HSEsol predicts that tetragonal CsInCl$_3$ (space group I4/m) has a calculated least direct gap of 2.84 eV. Experiment gives it an optical gap of 3.0 eV (charge-ordered distorted double perovskite, 300 K, optical absorbance).